BaPtSi3 [I4mm]
functional: DFT (r2SCAN)
formation enthalpy: -0.64 eV per atom

BaSbF5 [Pbcm]
functional: r²SCAN+rVV10
G: 19 GPa
Young's modulus E: 48 GPa

Sn15AlCu48 [Fmm2]
functional: DFT (r2SCAN)
remark: metallic, and in good metals electrons carry most of the heat
Debye velocity vD: 2.55 km/s
maximum speed of sound in any direction: 4.88 km/s
minimum sound velocity over all directions: 2.06 km/s
polycrystalline acoustic impedance: 41.2 MRayl
κ_min (Cahill, 300 K): 0.80 W/mK

Pr2PbSe4 [I-42d], start: r²SCAN
functional: GW (G₀W₀@r²SCAN)
remark: 4f levels left out
theoretical band gap: 2.63 eV

GaSc3O6 [R-3]
functional: DD-RSH-CAM with spin-orbit coupling
theoretical band gap: 7.85 eV

LiNbO3-type TiMgO3
functional: DFT (r2SCAN)
average volume per atom: 10.2 A^3/atom
experiment: TiMgO3 (R-3): volume = 10.25 Å³/atom (diffraction)

Y3C2 [P-3m1], orbitals: C Y
functional: r²SCAN+D4
monolayer ionization potential: 3.73 eV
vacuum level difference across the freestanding monolayer: 0.00 eV
theoretical ΔEg (free-standing 1L − bulk): 0.00 eV
net sheet magnetisation of a free-standing layer: 0 μB per nm²
exfoliation energy: 84.1 meV Å⁻²

Ag3AsS4 [Pmn21]
functional: r²SCAN+rVV10
G: 13 GPa
Young's modulus E: 37 GPa

CdAgSb [F-43m]
functional: r²SCAN+rVV10
ρ_calc: 7.98 g cm⁻³
decomposition energy (negative if stable): 70 meV/atom
cohesive energy Ec: 2.42 eV per atom
density of states at the Fermi level: 0.28 per eV per atom

In2Au2Sr [Pnma]
functional: r²SCAN+rVV10
average volume per atom: 24.3 A^3/atom
experiment: volume = 24.10 Å³/atom (273 K, diffraction)

Sn3La5Ca [Pnma]
functional: DFT (r2SCAN)
largest atomic magnetic moment: 0.46 μB
magnetization: 0.18 T
Fermi-level spin polarization magnitude: 89 %
magnetic energy difference ΔE = E_other − EFM (lowest-energy other order): 11 meV per magnetic atom

Pa2Pb2O7 [Cmmm]
functional: DFT (r2SCAN)
formation enthalpy: -2.92 eV per atom

Zr2CBr2 [P-3m1]
functional: DFT (r2SCAN)
net spin moment: 0.00 μB/atom

Ga4HgSb4Te [R3m], point defect Na_i
functional: the study of a defect (r²SCAN, against HSE06's band edges)
defect formation enthalpy at mid-gap EF under the growth conditions most favourable to the defect: 0.91 eV
interstitial E_f at EF = Eg/2 (elemental chemical potential): -0.82 eV

CaFe2O4-type Co2CaO4
functional: DFT (r2SCAN)
bulk modulus K: 217 GPa

Sn2ZnBeAs4 [I-4], point defect Ti_Sn
functional: the study of a defect (r²SCAN, against HSE06's band edges)
defect formation enthalpy at mid-gap EF under the growth conditions most favourable to the defect: 1.10 eV
E_form (lowest-energy defect site, midgap EF, growth conditions favouring the defect): 1.10 eV